Compound, Space group, System, Method, Remark, Result, experiment
ZnGaAsS, "R3m, no. 160", -, r²SCAN, -, "κph,a (300 K, r2SCAN BTE) 20.39 W/(m·K); b-axis lattice thermal conductivity at 300 K from the Boltzmann transport equation with r2SCAN 20.39 W/(m·K); c-axis phonon thermal conductivity κph at T = 300 K (Boltzmann transport equation, r²SCAN meta-GGA) 19.96 W/(m·K); MFP below which phonons contribute 50% of κ_lat at 300 K (r²SCAN, BTE) 197.6 nm; direction-averaged phonon thermal conductivity of the isotopically pure crystal at 300 K from the Boltzmann transport equation with r2SCAN 20.82 W/(m·K); four-phonon contribution to the total scattering rate of heat-carrying phonons at 300 K (BTE, r2SCAN) 9.8 %", -
ferrous dititanate (FeTi₂O₅), "Cmcm, no. 63", -, HSE, -, "highest zone-centre vibrational wavenumber from HSE06, excluding the LO shift 778 1/cm; HSE06-calculated scattering efficiency S of the strongest Raman band above 50 cm⁻¹ 1919.6 10⁻⁹ per cm and steradian; HSE06 differential Raman cross section per unit volume summed over all non-LO lines above 50 cm⁻¹ 4954.0 10⁻⁹ per cm and steradian; HSE06 area fraction of the strongest peak in the Raman spectrum 39 %; position of the strongest Raman peak (HSE06) 778 1/cm", -
Na₂NbO₂(AsO₄), "C2/c, no. 15", -, r²SCANh, -, ε(0) 11.1, -
ilmenite-type CuVO₃, "R3̄, no. 148", -, r²SCAN+rVV10, -, G-modulus 44 GPa; Young's modulus of elasticity 122 GPa, -
Mg2SnSiN4, Pmn21, -, r²SCAN, -, mass density 4.31 g/cm^3; energy relative to the most stable decomposition products 32 meV/atom; cohesion energy 4.72 eV per atom, -
Ba₃As₂P, "P6̄2m, no. 189", -, r²SCAN+rVV10, -, net magnetic moment μ 0.00 μB/atom, -
(211) Nb₃Sb surface, "Pm3̄n, no. 223", -, r²SCAN, -, surface energy 2.06 J m⁻², -
MgIn2O4, Imma, -, r²SCAN, -, "κph,a (300 K, r2SCAN BTE) 19.21 W/(m·K); b-axis lattice thermal conductivity at 300 K from the Boltzmann transport equation with r2SCAN 21.57 W/(m·K); c-axis phonon thermal conductivity κph at T = 300 K (Boltzmann transport equation, r²SCAN meta-GGA) 18.14 W/(m·K); MFP below which phonons contribute 50% of κ_lat at 300 K (r²SCAN, BTE) 161.3 nm; direction-averaged phonon thermal conductivity of the isotopically pure crystal at 300 K from the Boltzmann transport equation with r2SCAN 19.73 W/(m·K); four-phonon contribution to the total scattering rate of heat-carrying phonons at 300 K (BTE, r2SCAN) 3.4 %", -
beta-vanadia, -, -, r²SCAN+rVV10, -, "κph,a (300 K, r2SCAN BTE) 6.67 W/(m·K); b-axis lattice thermal conductivity at 300 K from the Boltzmann transport equation with r2SCAN 11.70 W/(m·K); c-axis phonon thermal conductivity κph at T = 300 K (Boltzmann transport equation, r²SCAN meta-GGA) 2.20 W/(m·K); MFP below which phonons contribute 50% of κ_lat at 300 K (r²SCAN, BTE) 18.7 nm; direction-averaged phonon thermal conductivity of the isotopically pure crystal at 300 K from the Boltzmann transport equation with r2SCAN 6.86 W/(m·K); four-phonon contribution to the total scattering rate of heat-carrying phonons at 300 K (BTE, r2SCAN) 7.9 %", V2O5 (Pmmn): thermal conductivity 4.4 W/(m K) (298 K)
orthorhombic MgSiN2, Pna21, -, an optimally tuned hybrid (PBE-based), -, "offset of the lowest direct gap above the band gap, calculated with the optimally tuned hybrid 0.46 eV; tuned short-range Fock exchange fraction α 28.7 %; Wannier spread Ω of the orbital used for tuning 1.31 Å²", -
NbCoSi, "Pnma, no. 62", -, r²SCAN, -, formation energy from the elements -0.69 eV per atom, -
β-tricalcium dinitride, -, -, r²SCAN, -, volume 18.1 Å³/atom, -
GeNb₅Se₈, "C2/m, no. 12", -, r²SCAN, -, K0 71 GPa, -
Ru₂O₅, "C2/c, no. 15", -, r²SCAN, -, volume 10.6 Å³/atom, -
Rb2Sn3O7, Pnma, (001) surface, r²SCAN, -, ionization potential (IP) 4.98 eV, -
orthorhombic yttrium orthochromite, -, -, r²SCAN, -, max. atomic moment 2.34 μB; magnetic polarization J 0.00 T; ferromagnetic stabilization energy relative to the lowest competing magnetic order -34 meV per magnetic atom, "ordered moment 2.45 μB (for Cr, at 12 K, by neutron diffraction, on a powder)"
(102) Cu₂AlBS₄ surface, "I4̄, no. 82", -, r²SCAN, -, surface energy 0.59 J m⁻², -
ordered Ba₁.₅Sr₁.₅BiN, "P6₃/mmc, no. 194", -, "HSE06, with r²SCAN's spin-orbit correction", -, calculated absorber energy bandgap (Eg) in the photodiode 1.05 eV, -
CsCuHfTe₃, "P2₁/m, no. 11", -, r²SCAN, -, volume 33.8 Å³/atom, -
ordered MgGe₀.₅Si₀.₅N₂, "Pc, no. 7", "temperature: 600, bands: hse06, carriers: electrons, doping: 19", "strained cells' levels (r²SCAN, without spin-orbit coupling)", -, electron deformation potential 5.6 eV, -
dilithium metasilicate (Li₂SiO₃), "Cmc2₁, no. 36", -, the Bethe-Salpeter equation for an X-ray absorption spectrum (on r²SCAN's bands), at one of O's 2 sites, BSE absorption cross-section at the first O K-edge peak 2.76 Mb, -
ordered In₀.₅Al₀.₅Sb, "R3m, no. 160", -, Boltzmann equation in the hybrid HSE06, -, "relative weight of the Wigner coherence term in κ_lat at 300 K (BTE with the HSE06 hybrid functional) 0.20 %; max-to-min anisotropy ratio of the phonon thermal conductivity at 300 K from HSE06 BTE calculations 1.40; LTC in the most thermally resistive direction at 300 K from the phonon Boltzmann equation at the HSE06 level 14.73 W/(m·K); average phonon broadening relative to mode frequency at 300 K from the BTE with the HSE06 hybrid functional 0.46 %; mean phonon thermal conductivity at 300 K from Boltzmann transport with the HSE06 hybrid functional 18.69 W/(m·K); orientation-averaged phonon thermal conductivity at 300 K for a crystallite size of 20 nm, calculated with the HSE06 hybrid functional 3.3 W/(m·K)", -
ZnSb2O6, P42/mnm, -, "strained cells' levels (r²SCAN, without spin-orbit coupling)", -, electron deformation potential 10.0 eV, -
SnGeO4, Cmmm, -, r²SCAN+rVV10, -, volume 10.6 Å³/atom, -
Sr3Ga2N4, Pnna, "wavelength: 405, thickness: 2000, diameter: 50, bias: 3, gap: HSE06, bands: semilocal", "HSE06, with r²SCAN's spin-orbit correction", -, calculated absorber energy bandgap (Eg) in the photodiode 2.76 eV, -
Cs₂AgNbS₄, "Fddd, no. 70", -, HSEsol, -, high-frequency dielectric constant 3.81; lowest Γ-point optical vibrational wavenumber 10 1/cm; highest Γ-point phonon frequency including LO–TO splitting 455 1/cm, -
SrCu₃Mn₄O₁₂, "Im3̄, no. 204", -, Boltzmann equation in the hybrid HSE06, -, HSE06 average phonon linewidth-to-frequency ratio at 300 K 0.9 %, -
Zn₂Ge₃O₈, "P4₃32, no. 212", -, r²SCAN, -, "κL along the highest-κ direction at 300 K (r2SCAN, BTE) 10.96 W/(m·K)", -
(110) Rb₂Mn₃O₄ surface, "C2/c, no. 15", -, r²SCAN, -, ionization potential (IP) 1.31 eV, -
La2PtSi2, C2/m, (20-1) surface, r²SCAN, -, surface energy 0.63 J m⁻², -
(001) Cu₂CdSnTe₃Se surface, "Cm, no. 8", -, r²SCAN+rVV10, may be polar, surface energy 0.68 J m⁻², -
Li3B3As2O9, P21/c, -, r²SCANh, -, volume 10.8 Å³/atom, -